DFT results

delafossite CuFeO2 (R-3m) was studied in r2SCAN+U, where its largest atom-resolved magnetic moment equals 4.00 μB, its magnetic polarization J equals 0.00 T and its magnetic energy difference ΔE = E_other − EFM (lowest-energy other order) equals -10 meV per magnetic atom. When it is measured, the ordered moment is 4.4 μB (for Fe, by neutron diffraction) and the saturation moment per atom is 1.25 μB (delafossite, rhombohedral, powder, in a saturating field, 8 K, pulsed-field magnetization). Within r2SCAN, Nd2MgSnO6 (P21/c) is found to have a bulk elastic modulus of 157 GPa. Within r2SCAN+rVV10, LiGa3SnP4 (P3m1) is found to have an E_form of -0.44 eV atom⁻¹. Within r2SCAN, ScNb2B6 (P6/mmm) is found to have a r2SCAN resistivity of a square wire of width 8 nm at room temperature of 20.0 micro-ohm cm. Within r2SCAN, SmPd5Au4 (P4/m) is found to have a r2SCAN resistivity of a square wire of width 8 nm at room temperature of 36.2 micro-ohm cm. orthorhombic perovskite CdSnO3 (temperature: 300, bands: hse06, carriers: electrons, doping: 19) was studied in strained cells' stresses (r2SCAN), where its longitudinal elastic modulus (AMSET input) equals 296 GPa. ScTi3B6C (R3m) was studied in r2SCAN, where its magnetic moment equals 0.00 Bohr magnetons per atom. VWCl6 (P-31m) was studied in r2SCAN+U+rVV10, where its D_calc equals 3.77 g cm⁻³ and its energy relative to competing phases equals 54 meV/atom.